Crystal & Space group & System & Method & Remark & Result & measured \\
\hline
ordered LaZr$_{0.75}$Ti$_{0.25}$Si & I-42m & - & GGA-PBEsol & - & theoretical band gap 0.00 eV & - \\
Sc$_{2}$ZrO (10-10) & P6$_{3}$/mmc & 8.2 Å film & r2SCAN+D3(BJ) & - & workfunction 2.90 eV & - \\
TiVAl$_{2}$ & I4/mmm & Ti$_\text{V}^{0}$, 36-atom cell, from the pure elements & PET-OMat-S (machine-learned potential) & - & formation energy E$_{f}$ -0.31 eV & - \\
SrTaNO$_{2}$ & I4cm & - & B1WC & - & theoretical widest band gap in the vicinity of the Fermi level 2.649 eV; theoretical ε(lowest unoccupied) − ε(highest occupied) 2.649 eV & SrTaNO2 (alloy, I4/mcm): band gap = 2.16 eV (diffuse reflectance) \\
1T-PdSe2 & P-3m1 & neutral Pd-on-Se antisite, 27-atom cell & rVV10 & - & density of states within about 0.4 eV of the Fermi energy 0.446 states/eV per atom & - \\
CrMo3Fe16Rh4 & P-43m & - & r²SCAN & doubtful & formation energy per atom 0.09 eV atom⁻¹ & - \\
ordered Mg$_{0.5}$Zn$_{0.5}$Te (110) & I-42d & 6.7 Å film & PET-OMat-S (machine-learned potential) & - & surface energy σ 0.29 J/m^2 & - \\
ordered Rb$_{2}$AlIn$_{0.5}$Ga$_{1.5}$ & Cm & - & PET-OMat-S (machine-learned potential) & - & G$_{H}$ 12.28 GPa; Hill Young's modulus E$_{H}$ 29.86 GPa; maximum zone-centre vibrational frequency of the computational cell 342.1 cm^-1; ΔH$_{mix}$ relative to Rb$_{4}$Al$_{5}$In (Imm2) and Rb$_{4}$InGa$_{5}$ (Imm2) -10.45 meV atom⁻¹; Poisson's ratio (Hill) 0.215; longitudinal acoustic velocity (polycrystalline average) 3.048 km s⁻¹ & - \\
Co$_{5}$PdCu$_{2}$O$_{2}$ & I4/mmm & - & GGA-PBEsol & - & formation energy per atom -0.02 eV atom⁻¹ & - \\
Y$_{4}$RuIr & C2/c & V$_\text{Ru}^{0}$, 24-atom cell, from the pure elements & GGA-PBEsol & - & formation energy E$_{f}$ 1.74 eV & - \\
ordered Mg$_{0.25}$Zn$_{0.75}$S$_{0.5}$Se$_{0.5}$ & P3m1 & Ga$_\text{Zn}$ (site 4 of 6), 1 in 18 & optPBE-vdW & doubtful: it includes the strain energy of another functional's geometry & substitutional energy 1.25 eV & - \\
La$_{2}$Hf$_{2}$O$_{5}$Se$_{2}$ & I4/mmm & - & N12 & - & CBM effective mass 0.88 m_0 & - \\
SrNbO3 & R-3c & (11-20) surface, 8.5 Å film & HSE & - & workfunction 2.63 eV & - \\
WRuNi$_{2}$ & P4/mmm & Pt$_\text{Ru}$, 1 in 8 & N12 & - & density of states within about 0.4 eV of the Fermi energy 0.784 states/eV per atom & - \\
Sc$_{3}$TaCo$_{4}$ & P4/mmm & Sc$_\text{Ta}^{0}$, 32-atom cell & PBEsol+DMFT & - & largest long-lived d-shell local moment in the paramagnetic state 0.394 μ_B; largest equal-time local magnetic moment of any d shell 1.474 μ_B & - \\
Ga4N3P & R3m & - & r²SCAN & - & formation energy per atom -0.40 eV atom⁻¹ & - \\